First-principles data

ScNiSn2 [Cmcm]; r²SCAN; unscreened intraband plasma energy: 3.70 eV; lowest principal unscreened plasma frequency: 2.90 eV; lowest plasmon energy: 14.55 eV; total solar absorptance of an opaque surface: 46 %; T_lum (film thickness 10 nm): 22 %; hyperbolic bandwidth: 0.00 eV
orthorhombic Ba1 O4 Y2 [Cmcm]; r²SCAN; elastic modulus c11: 249 GPa; elastic modulus c12: 64.5 GPa; elastic modulus c13: 59.6 GPa; elastic modulus c22: 200 GPa; elastic modulus c23: 106 GPa; elastic modulus c33: 198 GPa
trigonal H2 Hf1 O6 P2 [P-3]; r2SCAN+rVV10; 5d-projected electron count per Hf site in the occupied bands: 1.7; VBM-referenced center of mass of the occupied Hf 5d partial DOS: -3.81 eV; 1s-projected electron count per H site in the occupied bands: 1.0; VBM-referenced center of mass of the occupied H 1s partial DOS: -3.58 eV; 3p-projected electron count per P site in the occupied bands: 1.4; VBM-referenced center of mass of the occupied P 3p partial DOS: -5.11 eV
tetragonal Ir1 Pt4 [I4/m]; r²SCAN; average Bader charge of Ir: 0.18 e; average Bader charge of Pt: -0.05 e
orthorhombic Ce2 Co1 Ru1 [Pmmn]; r²SCAN; R at λ = 450 nm: 46 %; R at λ = 550 nm: 50 %; R at λ = 633 nm: 59 %; R at λ = 650 nm: 60 %
triclinic In1 Sn5 [P-1]; r²SCAN; ΔH_f: 0.1 eV per atom
tetragonal Ba1 O10 U4 [I4/mmm]; r2SCAN+U; bandgap calculated with spin–orbit coupling (SOC): 0.00 eV
orthorhombic Br3 K2 Tl1 [Immm]; HSE; calculated minimum direct band gap: 4.47 eV; bandgap calculated with spin–orbit coupling (SOC): 3.97 eV; calculated smallest direct gap including spin–orbit coupling (SOC): 4.00 eV
orthorhombic B4 Mn1 [Pnnm]; r²SCAN; bulk modulus: 280 GPa [expt.: B4 Mn1 (monoclinic, Peierls-distorted, P21/c): bulk modulus = 254 GPa (synchrotron powder X-ray diffraction in diamond anvil cell)]
orthorhombic Mg1 N4 Ti3 [Cmmm]; r²SCAN; volume-specific absorption cross-section σ_abs/V of a small sphere in H₂O (400–700 nm): 16 μm²/μm³; volume-specific absorption cross-section σ_abs/V of a small sphere in H₂O (700–1350 nm): 20 μm²/μm³
triclinic C10H15CaNO9P2 [P-1]; r2SCAN+rVV10; modulus of rigidity: 11.7 GPa; modulus of elasticity in tension: 30.9 GPa; lateral contraction ratio ν: 0.33; volumetric mass density: 1.78 g/cc; K: 26.0 GPa; elastic anisotropy index Aᵁ: 5.6
orthorhombic Al1 Ru1 W1 [Cmcm]; r²SCAN; cell volume per atom: 14 Å^3/atom
trigonal Ge2 Na2 O7 Pb2 [P-3]; r²SCAN; ab-plane hole mass: 3.1 m0; hole eff. mass (c direction): 1.4 m0
tetragonal Cr2 Ni1 Rh5 [I4/mmm]; r²SCAN; elastic modulus c11: 420 GPa; elastic modulus c12: 72.4 GPa; elastic modulus c13: 149 GPa; elastic modulus c33: 320 GPa; elastic modulus c44: 170 GPa; elastic modulus c66: 92.1 GPa
MgCr3(SO4)6 [R3]; r2SCAN+U; ΔH_f: -1.8 eV per atom
quasi-skutterudite Ca3Ir4Sn13; r²SCAN; modulus of rigidity: 34.1 GPa; modulus of elasticity in tension: 90.3 GPa; lateral contraction ratio ν: 0.32; volumetric mass density: 8.68 g/cc; K: 85.7 GPa; elastic anisotropy index Aᵁ: 0.76
monoclinic B4 Ba1 O12 Sb2 [C2/c]; r²SCAN; principal component of the electric field gradient at the barium site: 11.0 ×10²¹ V/m²; (V_xx − V_yy)/V_zz at the Ba site: 0.13; magnitude of e²qQ/h at the Ba site: 62.7 MHz; frequency of the uppermost Ba NQR line: 31.4 MHz
monoclinic Nb1 Te4 Ti1 [P2/m]; r2SCAN+rVV10; 5p-projected electron count per Te site in the occupied bands: 4.3; DOS-weighted average of E − E_F over occupied Te 5p states: -2.99 eV
NaPtPaSe3 [Cmcm]; r2SCAN shifted to the HSE06 gap; long-wavelength refractive index: 3.06; ε_∞: 9.37; index of refraction n for 589 nm light: 3.91; Δn(λ → ∞): 0.565; 589 nm birefringence: 1.796; absorption threshold for vertical transitions at α = 1 μm⁻¹: 1.44 eV
rhombohedral Ag7 Mg2 Sr3 [R-3m]; r²SCAN; partial DOS of Sr 4d states at E_F per eV and Sr atom: 0.84; partial DOS of Ag 4d states at E_F per eV and Ag atom: 0.046
rhombohedral Cs2 F12 Pu3 Rb1 [R-3m]; r2SCAN+U; 5p-projected electron count per Cs site in the occupied bands: 5.9; VBM-referenced center of mass of the occupied Cs 5p partial DOS: -8.81 eV; 4p-projected electron count per Rb site in the occupied bands: 6.0; VBM-referenced center of mass of the occupied Rb 4p partial DOS: -11.09 eV; 6d-projected electron count per Pu site in the occupied bands: 0.9; VBM-referenced center of mass of the occupied Pu 6d partial DOS: -6.00 eV
Fr2AmF8 [I4/mmm]; HSE; calculated energy band gap: 2.4 eV
trigonal Np1 O6 Pa1 V1 [P-31c]; r2SCAN+U; avg. Bader vol. (Pa): 15.8 Å³; avg. Bader vol. (Np): 17.0 Å³; avg. Bader vol. (V): 7.9 Å³; avg. Bader vol. (O): 13.9 Å³
orthorhombic O4 Sb1 V1 [Pnna]; r²SCAN; energy offset between the first and second valence bands: 0.02 eV
orthorhombic Cr1 Pt2 Si3 [Pmc21]; r²SCAN; size of the spin moment per chromium atom with spin-orbit interaction included: 0.64 μB
cubic Co1 Ir1 Mg1 Ta1 [F-43m]; r²SCAN; elastic modulus c11: 290 GPa; elastic modulus c12: 151 GPa; elastic modulus c44: 125 GPa
tetragonal Bi2 Ca2 Ra2 S1 [I4/mmm]; r2SCAN+rVV10 shifted to the HSE06 gap; n_⊥c (λ = 589 nm): 3.76; n_c(589 nm): 3.79
Ba2Sr3Ga5Sn [P-6m2]; r²SCAN; modulus of rigidity: 24.3 GPa; modulus of elasticity in tension: 60.0 GPa; lateral contraction ratio ν: 0.23; volumetric mass density: 5.25 g/cc; K: 37.2 GPa; elastic anisotropy index Aᵁ: 0.10
hexagonal Al1 Au6 Ga2 [P-62m]; r²SCAN; partial DOS of Au 5d states at E_F per eV and Au atom: 0.087; partial DOS of Ga 4s states at E_F per eV and Ga atom: 0.13; partial DOS of Ga 4p states at E_F per eV and Ga atom: 0.32; partial DOS of Al 3p states at E_F per eV and Al atom: 0.22
monoclinic Fe1 Li4 O6 Ru1 [C2]; r2SCAN+U; 3d-projected electron count per Fe site in the occupied bands: 5.7; VBM-referenced center of mass of the occupied Fe 3d partial DOS: -5.75 eV; 4d-projected electron count per Ru site in the occupied bands: 5.6; VBM-referenced center of mass of the occupied Ru 4d partial DOS: -4.16 eV; 2p-projected electron count per O site in the occupied bands: 5.1; VBM-referenced center of mass of the occupied O 2p partial DOS: -2.83 eV
monoclinic Pb2 Se3 Tl2 [C2/m]; r2SCAN+rVV10; energy offset between the first and second valence bands: 0.78 eV
tetragonal As1 Ba1 P1 Rh2 [I4mm]; r²SCAN; perceptual lightness L*: 67; a* value: -1; CIELAB b*: 1; C*_ab: 1